DFT-LDA gives the (001) facet of vaesite (nickel disulfide) (8.3 Å film) a theoretical band gap Eg of 0.00 eV. Measurements on bulk NiS2 (cubic pyrite, Pa-3) find a band gap of 0.5 eV (optical spectroscopy).
DFT (PBEsol) gives Na6SbBi (P-6m2) an a-axis lattice constant of 5.365 angstrom and a c of 9.547 angstrom.
DFT (PBE) gives Hf6ZrC7 (hafnium zirconium carbide) (R-3m) an a-axis lattice constant of 3.293 angstrom and a c of 56.45 angstrom.
DFT (PBEsol) predicts that the (100) facet of niobium arsenide (NbAs) (I4_1md) (5.2 Å film) has a theoretical band gap Eg of 0.00 eV. In the lab, bulk NbAs (I41md) shows a band gap of 0 eV (metallic, no gap).
HSE03 predicts that a 2D form of berndtite (tin disulfide) (P-3m1) (3 layers) has a theoretical direct band gap of 2.362 eV. Experimentally, bulk SnS2 (CdI2 type (C6), P-3m1) has a smallest direct gap of 2.88 eV (direct transition, optical absorption).
DFT (PBEsol) gives a (100)-oriented film of K-Mg-Bi compound KMgBi (about 7 Å thick (on the ordered crystal's own axes), with Tl for the outermost K) an ionization potential (IP) of 4.47 eV.
DFT (PBE) predicts that an Al_Ni center in ullmannite nickel antimony sulfide (1 in 8) has a density of electronic states g(E) within roughly 0.4 eV on either side of the Fermi level of 0.390 states/eV per atom.
PBEsol+SOC predicts that the (010) facet of Nb-W compound NbW (Cmmm) (15.9 Å film) has a density of electronic states g(E) within roughly 0.2 eV on either side of the Fermi level of 0.788 states/eV per atom.
DFT (PBE) gives a V_C⁰ center in Ti3HfCN3 (P4/mmm) (32-atom cell, from the pure elements) a formation energy E_f of 0.89 eV.
r2SCAN meta-GGA gives a P_S center in a sheet of ZrSSe (1 in 12) (remark: doubtful) a work function Φ of 6.37 eV.
DFT (PBE) gives the (100) facet of LiZrSiP (P4/nmm) (3.5 Å film) an ionization potential (IP) of 3.74 eV.
PET-OMat-S (machine-learned potential) gives a V_Sb⁰ center (4-fold site) in SrCu2Sb2 (strontium copper antimonide) (P4/nmm) (30-atom cell, from the pure elements) a formation energy E_f of 0.48 eV.
r2SCAN+D3(BJ) predicts that a 2D form of In4TeSeS2 (Cm) (2 layers) has a mean NN distance of 2.583 angstrom, a distance between the outermost atomic planes of 14.20 angstrom and a mean interlayer distance of 8.604 angstrom.
SevenNet-0 (machine-learned potential) gives the (11-20) facet of NiAs-type manganese antimonide (P6_3/mmc) (4.1 Å film) an E_surf of 0.67 J/m².
DFT-LDA predicts that a 2D form of HgSbS3 (P-1) (1 layer) has an E_vac − E_CBM of 4.94 eV.
DFT (PBEsol) predicts that the (10-10) facet of niccolite (nickel arsenide) (9.4 Å film) has a density of electronic states g(E) within roughly 0.2 eV on either side of the Fermi level of 0.684 states/eV per atom.
DFT (PBE) predicts that the (010) facet of copper germanium selenide (Cu2GeSe3) (Cc) (11.9 Å film) (remark: doubtful: the gap is so narrow that the bands may be crossed or inverted) has a theoretical band gap Eg of 0.09 eV. Experimentally, bulk Cu2GeSe3 (Cc) has a band gap of 0.81 eV (300 K, optical absorption edge).
MACE-MPA-0 (machine-learned potential) predicts that the Mg-Sc compound MgSc (C2/m) has a ΔE_mix vs. P63/mmc Sc and P63/mmc Mg of 0.579 meV atom⁻¹.
DFT (PBEsol) predicts that Mg3SbBi (P3m1) (under -0.8% of biaxial strain in the (0001) plane) has a theoretical largest spacing between adjacent energy levels near the Fermi level of 0.242 eV and a theoretical HOMO-LUMO energy gap ΔEHL of 0.242 eV.
DFT (PBE) predicts that the (001) surface of rock-salt SnSe (Fm-3m) (12.1 Å film) has an E_vac − E_CBM of 3.64 eV. In the lab, SnSe (orthorhombic (GeS-type, Pnma)) shows an electron affinity of 4.03 eV ((100) face, photoemission plus optical absorption).
DFT (PBE) gives the (11-20) facet of Ni-Ru compound NiRu (R-3m) (7.9 Å film) an E_surf of 2.51 J/m².
DFT (PBEsol) predicts that RuCoSi2 (ruthenium cobalt silicide) (P4/mmm) has a ΔHf of -0.58 eV per atom.
DFT (PBE) gives the (100) facet of Sr2ZrSnO6 (strontium zirconium tin oxide) (P4/mbm) (11.6 Å film) an E_surf of 1.01 J/m².
r2SCAN+D3(BJ) predicts that a 2D form of O1-cobalt dioxide (1 layer) has a work function Φ of 8.09 eV.
DFT (PBE) gives a V_Nb⁰ center in a sheet of niobium diselenide (NbSe2) (36-atom cell) a work function Φ of 5.04 eV.
DFT (PBEsol) gives a sheet of SnSSe an average electron effective mass of 0.33 m0.
DFT (PBEsol) gives the (001) facet of rutile-type iridium oxide (9.5 Å film) a density of electronic states g(E) within roughly 0.2 eV on either side of the Fermi level of 0.662 states/eV per atom.
CHGNet 0.3.0 (machine-learned potential) predicts that Cs2AgGaF6 (cesium silver gallium fluoride) (Fm-3m) has an atomic volume of 18.1 Å^3/atom.
DFT (PBEsol) gives a V_In⁰ center in InGaAlSb3 (indium gallium aluminum antimonide) (P3m1) (24-atom cell, from the pure elements) (remark: doubtful) a formation energy E_f of 1.69 eV.
DFT (PBEsol) predicts that D019 Fe3Ga (P63/mmc) has a net magnetic moment μ of 1.59 Bohr magnetons per atom.
HSE06@PBE predicts that the (001) facet of sodium magnesium fluoride (NaMgF3) (Pnma) (5.4 Å film) has an ionization potential (IP) of 9.57 eV.
r2SCAN+D4 predicts that S substituting for N (next to 4 Ga) in Ga3AlN2P2 (Cm) (1 in 8) (remark: doubtful: it includes the strain energy of another functional's geometry) has a ΔE_sub of 0.06 eV.